DFT results

1. BaPtAs (P213), neutral Ba vacancy, Ba-rich: r²SCAN ΔE<sub>f</sub> 3.10 eV
2. ScRu<sub>4</sub>Sn<sub>3</sub>(001) slab (I4/mmm): RPA, on RPBE's structures E<sub>ads</sub>^RPA(CO) -0.98 eV
3. MgO: r²SCAN+U+rVV10 ΔH<sub>f</sub> -3.05 eV per atom; vs observed: formation enthalpy = -602 kJ/mol, or -3.12 eV/atom (298 K)
4. HgZn<sub>2</sub>Te<sub>3</sub> (Imm2): r²SCAN+rVV10 hydrogenic donor ionization energy E<sub>D</sub> 5.6 meV, donor Bohr radius 95.3 Å, effective static dielectric constant seen by a point charge 13.5
5. Zn2GeS4 (I-42m): HSE ΔH<sub>f</sub> -0.71 eV per atom
6. TlBi<sub>2</sub>O<sub>6</sub> (P4<sub>2</sub>/mnm): r²SCAN net spin moment 0.00 μB per atom
7. TmYPd(112) slab (Pnma): r²SCAN E<sub>vac</sub> − E<sub>F</sub> 3.37 eV
8. Li4Mn3OF11 (P1): r²SCAN+U bulk elastic modulus 55 GPa
9. Cu<sub>2</sub>CoO<sub>4</sub> (Fd-3m): r²SCAN+U volumetric mass density 5.90 g/cc, energy relative to competing phases 81 meV atom⁻¹, Fermi-level density of states 0.03 per eV per atom
10. AlGe (P-1): revTPSS ΔH<sub>f</sub> 0.07 eV per atom
11. orthorhombic CdP<sub>2</sub>: HSE calculated smallest direct band-gap energy E<sub>g</sub>,dir 2.43 eV; vs observed: CdP2 (P43212): band gap = 2.02 eV (single crystal, 293 K)
12. Ba<sub>4</sub>AlSi<sub>3</sub>(001) slab (Pmm2): r²SCAN r2SCAN E<sub>ads</sub>(NH<sub>3</sub>, molecular) -0.51 eV
13. Zn<sub>2</sub>MnTa<sub>2</sub>O<sub>8</sub> (C2/c): HSE calculated smallest direct band-gap energy E<sub>g</sub>,dir 4.32 eV, volumetric mass density 7.44 g/cc, energy relative to competing phases 9 meV atom⁻¹
14. Ca<sub>2</sub>Nb<sub>2</sub>O<sub>7</sub>(010) slab (P2<sub>1</sub>/c): the study of adsorption in HSE06 (starting from r²SCAN's structures) HSE06 adsorption energy of H<sub>2</sub>O -0.98 eV
15. BaCuAs<sub>2</sub>(111) slab (Cmcm): r²SCAN+rVV10 E<sub>vac</sub> − E<sub>F</sub> 3.79 eV
16. BePbP<sub>2</sub> (I-42d): r²SCAN volume per atom 20.9 Å³/atom
17. Ta<sub>3</sub>NbW (C2/m): r²SCAN γ (most stable face and termination) 2.43 J m-2, work function Φ for the most stable facet and termination 4.76 eV
18. Y<sub>2</sub>NiAl<sub>4</sub>Ge<sub>2</sub>(116) slab (I4/mmm), spin-unpolarized: r²SCAN E<sub>surf</sub> 1.21 J m-2
19. PdAg<sub>2</sub>Sn<sub>4</sub> (C2/m): r²SCAN+rVV10 ΔH<sub>f</sub> -0.07 eV per atom
20. brownmillerite Ca<sub>2</sub>Al<sub>2</sub>O<sub>5</sub>: an estimate of Ce³⁺'s light (PBEsol ΔSCF and a learned potential's force constants) estimated ΔE<sub>Stokes</sub>(Ce³⁺) 0.80 eV, est. emission FWHM per band (Ce³⁺ doublet, 300 K) 360 meV
21. V<sub>5</sub>Au (P-3c1): r²SCAN bulk elastic modulus 159 GPa
22. Hg2SnSiAs4 (I-4): r²SCAN+rVV10 shear modulus 29 GPa, Young's modulus 75 GPa
23. V<sub>2</sub>O<sub>5</sub> (C2/m), hafnium-on-vanadium substitution: the study of a defect (r²SCAN+rVV10, along one configuration coordinate) full width at half height of the defect luminescence band at 300 K 0.64 eV, HR factor of the defect 13.6
24. Ba2Ni5Ge4 (C2/m), (001) surface: RPBE OH adsorption energy using the revised PBE functional of Hammer, Hansen and Nørskov -1.16 eV